{"formula": "Y2BiO2", "sg": "I4/mmm", "case": "+1.2% [100] uniaxial strain", "xc": "DFT-LDA", "density of states within about 0.2 eV of the Fermi energy [states/eV per atom]": 0.119, "energy relative to the unstrained structure [meV per atom]": 0.651, "stress along the uniaxial loading direction (positive for tension) [GPa]": 0.962}
{"formula": "W2Ru5Co", "sg": "Amm2", "xc": "DFT-LDA", "remark": "doubtful: the average over energy may be far from the value at the Fermi level itself, and can even change the other way", "density of states within about 0.2 eV of the Fermi energy [states/eV per atom]": 0.873}
{"formula": "NbSn2S2Se4", "sg": "P3m1", "case": "+2.4% biaxial strain in the (0001) plane", "xc": "r²SCAN+D3(BJ)", "V/N [A^3/atom]": 23.9}
{"formula": "WFe2Ni", "sg": "P4/mmm", "xc": "GGA-PBEsol", "net magnetization [Bohr magnetons per atom]": 0.40}
{"formula": "Ag7Cu", "sg": "Fm-3m", "xc": "HSE", "calculated VBM–CBM gap [eV]": 0.00}
{"formula": "C18H10S2", "sg": "P21/c", "xc": "DFT-LDA", "formation energy from the elements [eV/atom]": 0.02}
{"formula": "TaRuCo2", "sg": "P4/mmm", "case": "+2.4% [100] uniaxial strain", "xc": "BEEF-vdW", "lowest Γ-point phonon frequency excluding acoustic modes (imaginary reported as negative) [1/cm]": 136.4}
{"formula": "LaAuZnSb2", "sg": "P3m1", "xc": "GGA-PBEsol", "lowest Γ-point phonon frequency excluding acoustic modes (imaginary reported as negative) [1/cm]": 55.86}
{"formula": "LaFeSnN", "sg": "P4/nmm", "case": "spin-unpolarized", "xc": "r²SCAN", "V/N [A^3/atom]": 18.3}
{"formula": "GaAlSTeSe", "sg": "P1", "case": "ordered P1 structure with 43% unlike-atom pairs", "xc": "r²SCAN", "formation energy from the elements [eV/atom]": -0.76}
{"formula": "YGeTaO6", "sg": "P312", "case": "-1% biaxial strain in the (0001) plane", "xc": "r²SCAN", "strain perpendicular to the (0001) plane [%]": 1.113}
{"formula": "Pt4Cu3Al", "sg": "I4/mmm", "case": "+1% equibiaxial strain in (001)", "xc": "EAM (force field)", "remark": "doubtful: it relaxed to a cell whose proportions differ from the given one's by over 8%", "V/N [A^3/atom]": 13.4}
{"formula": "Ga5Al3N4As4", "sg": "R3m", "xc": "SevenNet-0 (machine-learned potential)", "V/N [A^3/atom]": 16.6}
{"formula": "Nd2CuO4", "sg": "I4/mmm", "case": "P = 4.5 GPa", "measured": "Nd2CuO4 (I4/mmm) at ambient pressure: ordered moment = 1.3 μB (for Nd, 0.4 K, neutron diffraction)", "xc": "GGA-PBEsol", "density of states within about 0.2 eV of the Fermi energy [states/eV per atom]": 1.660, "spin polarisation in the vicinity of the Fermi level [%]": 95.50, "largest atomic spin magnetic moment [μB]": 2.703}
{"formula": "HgSnSeTe", "sg": "Amm2", "xc": "r²SCAN+rVV10", "ρ_calc [g/cm³]": 7.695, "nearest-neighbor distance averaged over all atoms [Å]": 2.807, "cell parameter a [Å]": 4.169, "lattice constant b [Å]": 4.083, "length of lattice vector c [Å]": 13.34, "mean bond length between the Hg site and its 5 nearest neighbours [Å]": 3.043}
{"formula": "RbYIn2Br6", "sg": "R3", "xc": "HSE", "calculated VBM–CBM gap [eV]": 4.12}
{"formula": "Ti3S5Se", "sg": "R3", "xc": "optB88-vdW", "calculated VBM–CBM gap [eV]": 0.00}
{"formula": "TiS2", "case": "sheet, +2% biaxial strain in its plane", "xc": "GGA-PBEsol", "remark": "doubtful: the gap is so narrow that the bands may be crossed or inverted", "calculated direct gap E_g,dir [eV]": 0.403}
{"formula": "Cs2ScRuO6", "sg": "Fm-3m", "xc": "DFT-LDA", "B_0 [GPa]": 152}
{"formula": "Ir4Bi4TeS3", "sg": "R3", "xc": "HSE06+BSE", "median of the optical transition energies [eV]": 3.109}
{"formula": "CeAu2Sn2", "sg": "I4/mmm", "xc": "PET-OMat-S (machine-learned potential)", "remark": "doubtful: it relaxed to a cell whose proportions differ from the given one's by over 8%", "lowest Γ-point phonon frequency excluding acoustic modes (imaginary reported as negative) [1/cm]": -58.94}
{"formula": "Cs2PdF3Br", "sg": "Amm2", "xc": "HSE", "calculated VBM–CBM gap [eV]": 3.45}
{"formula": "Mg2Hg2S3Se", "sg": "Cmm2", "xc": "r²SCAN", "remark": "without LO-TO splitting", "highest-frequency Γ mode without LO–TO splitting [1/cm]": 343}
{"formula": "UBi2", "sg": "Pnma", "measured": "UBi2 (P4/nmm): ordered moment = 2.1 μB (for U, 80 K)", "xc": "PBEsol+SOC", "density of states within about 0.4 eV of the Fermi energy [states/eV per atom]": 1.936, "largest atomic spin magnetic moment [μB]": 1.758, "largest single-atom μ_orb (magnitude) [μB]": 2.744}